DFT results

CrNiPt (Imm2) | r²SCAN | cell volume per atom: 13.0 Å^3/atom
Ti4PtIn (C2/m) | r²SCAN | ρ × λ (worst axis): 32.2 ×10⁻¹⁶ Ω m²
Sc5Ir4Pd (P4/mmm) | r²SCAN | Sc–Ir nearest-neighbor distance: 2.76 Å | Sc–Pd nearest-neighbor distance: 2.87 Å
beryllium polonide (BePo) (P63mc) | r2SCAN+rVV10 shifted to the HSE06 gap | long-wavelength refractive index: 2.84 | high-frequency dielectric constant: 8.07 | optical constant n at 589 nm: 3.09 | long-wavelength birefringence: 0.034 | Δn(589 nm): 0.048 | direct absorption edge (α = 1 μm⁻¹): 2.63 eV
NbFe2 (Fd-3m) | r²SCAN | ħω_p: 4.19 eV | root mean square (RMS) electron velocity on the Fermi surface: 2.91 ×10⁵ m/s | ρ0λ product: 8.81 ×10⁻¹⁶ Ω m² | current spin polarisation P: 19 %
Ca2ScMoO6 (P21/c) | r2SCAN+U | hole effective mass at 9° from the normal to the ab plane: 1.9 m_e | hole effective mass along the b axis: 2.4 m_e | hole eff. mass (9° from a): 6.3 m_e
Sr5Bi2Te2S6 (P-3m1) | r2SCAN+rVV10 | electron effective mass: 0.27 m_e
MnTiO4 (P2/c) | r2SCAN+U | bulk-to-shear modulus ratio: 1.90 | longitudinal speed of sound: 9.04 km/s | vt: 5.03 km/s | average acoustic velocity: 5.60 km/s | TD: 781 K | minimum lattice thermal conductivity κ_min: 2.3 W/m-K
YMgAl2 (P4/mmm) | r²SCAN | ħω_p: 4.97 eV | root mean square (RMS) electron velocity on the Fermi surface: 8.32 ×10⁵ m/s | ρ0λ product: 17.3 ×10⁻¹⁶ Ω m² | plasma frequency along the direction where it is lowest: 4.92 eV | maximum plasma frequency: 5.06 eV | figure of merit ρλ along the optimal transport axis: 16.3 ×10⁻¹⁶ Ω m²
NaPd3Sn2 (P6mm) | r²SCAN | CIELAB lightness: 78 | CIELAB a*: 1 | CIELAB yellow-blue coordinate b*: 3 | metric chroma C*ab: 3
LaZrNi10 (Pmmm) | r²SCAN | DOS(EF): 0.71 per eV per atom
Mg3Pd7Si4 (C2/m) | r²SCAN | per-atom electron population of the occupied Pd(4d) states: 9.4 | occupied Pd 4d band center relative to the Fermi level: -3.97 eV | per-atom electron population of the occupied Si(3p) states: 3.1 | occupied Si 3p band center relative to the Fermi level: -4.06 eV
K2CdNpO6 (Fm-3m) | HSE06 | calculated band gap: 0.00 eV
RbLiThTe3 (Cmcm) | r2SCAN+rVV10 | shear modulus G: 14.1 GPa | Young modulus: 35.3 GPa | Poisson's ratio (μ): 0.25 | mass per unit volume: 5.54 g/cc | bulk modulus of elasticity: 21.7 GPa | AU: 1.6
La2PdN (Cmcm) | r²SCAN | volume-normalised absorption cross-section of a small spherical particle in water over 400–700 nm: 21 μm²/μm³ | volume-normalised absorption cross-section of a small spherical particle in water over 700–1350 nm: 9.0 μm²/μm³
YScCr2O6 (R3) | r2SCAN+U | electron effective mass: 3.60 m_e
Cs2S5O16 (P21) | r²SCAN | S–O nearest-neighbor distance: 1.42 Å | Cs–O nearest-neighbor distance: 3.11 Å
Co(H2PO4)2·2H2O (P21/c) | r2SCAN+U+rVV10 | H–O nearest-neighbor distance: 0.99 Å | P–O nearest-neighbor distance: 1.51 Å | Co–O nearest-neighbor distance: 2.10 Å
L10 CoPt (P4/mmm) | r2SCAN + spin-orbit coupling | magnetic anisotropy constant K: 4.21 MJ/m³ | magnetocrystalline energy: 0.70 meV per magnetic atom | anisotropy field: 9.9 T | magnetic hardness parameter: 2.15 | BH_max limit: 227 kJ/m³ | spin contribution to the magnetization: 1.07 T [experiment: magnetic anisotropy constant = 4.9 MJ/m³, net moment = 1.2 μB/atom]
RbNpCl6 (P-31c) | r2SCAN+rVV10 | enthalpy of formation: -2.00 eV per atom
Gd2CdS4 (Fd-3m) | r2SCAN+rVV10 | largest local spin moment inside an integration sphere: 6.96 μ_B | mean spin splitting ⟨ΔEs⟩ of the filled bands (topmost 1 eV): 0.025 eV | mean spin-splitting energy over the first 1 eV of the unoccupied bands: 0.027 eV | ΔE (lowest non-altermagnetic order minus lowest altermagnetic order): 0.0 meV per magnetic atom
C15H10CsNO5 (P21) | r2SCAN+rVV10 | shear modulus G: 5.4 GPa | Young modulus: 14.7 GPa | Poisson's ratio (μ): 0.37 | mass per unit volume: 2.09 g/cc | bulk modulus of elasticity: 16.2 GPa | AU: 1.8
NaPdH2 (P4/mmm) | r²SCAN | cell volume per atom: 10.8 Å^3/atom
K2(O2)Cl2 (P-3m1) | r2SCAN+rVV10 | conduction-band effective mass parallel to the ab plane: 19 m_e
Pt9AgIn2 (P4/mmm) | r²SCAN | real relative permittivity (n² − k²) at 633 nm: -11 | optical dielectric constant (imaginary part, 633 nm): 27
frolovite (calcium metaborate tetrahydrate) | r2SCAN+rVV10 | mdh*: 11 m_e | effective density of states in the valence band at 300 K: 8.6e+20 cm⁻³ | energy spacing of the two uppermost valence bands: 0.07 eV
C12H10N4O3 (P-1) | r2SCAN+rVV10 | average Bader volume per C atom: 9.5 Å^3 | average Bader volume per H atom: 5.4 Å^3 | average Bader volume per O atom: 17.0 Å^3 | average Bader volume per N atom: 11.9 Å^3
Ge3SeS2 (P21/m) | r2SCAN+rVV10 | C11: 43.9 GPa | C12: 19.8 GPa | C13: 14.6 GPa | C22: 93.8 GPa | C23: 28.7 GPa | C33: 37.4 GPa
barium yttrium tantalate (Ba2YTaO6) (Fm-3m) | r²SCAN | bulk-to-shear modulus ratio: 1.72 | longitudinal speed of sound: 6.17 km/s | vt: 3.53 km/s | average acoustic velocity: 3.92 km/s | TD: 472 K | minimum lattice thermal conductivity κ_min: 1.2 W/m-K
Ba2Pt3In5 (Ibam) | r²SCAN | partial DOS of Ba 5d states at EF per eV and Ba atom: 0.56 | partial DOS of Pt 5d states at EF per eV and Pt atom: 0.26 | partial DOS of In 5s states at EF per eV and In atom: 0.059 | partial DOS of In 5p states at EF per eV and In atom: 0.51
ScNbIr2Sb2 (Pmn21) | r²SCAN | shear modulus G: 73.6 GPa | Young modulus: 191 GPa | Poisson's ratio (μ): 0.30 | mass per unit volume: 10.4 g/cc | bulk modulus of elasticity: 160 GPa | AU: 0.03
Cs3RbZn2Cl8 (P-3m1) | r2SCAN+rVV10 shifted to the HSE06 gap | long-wavelength refractive index: 1.61 | high-frequency dielectric constant: 2.60 | optical constant n at 589 nm: 1.63 | long-wavelength birefringence: 0.033 | Δn(589 nm): 0.035 | Abbe number (νd): 48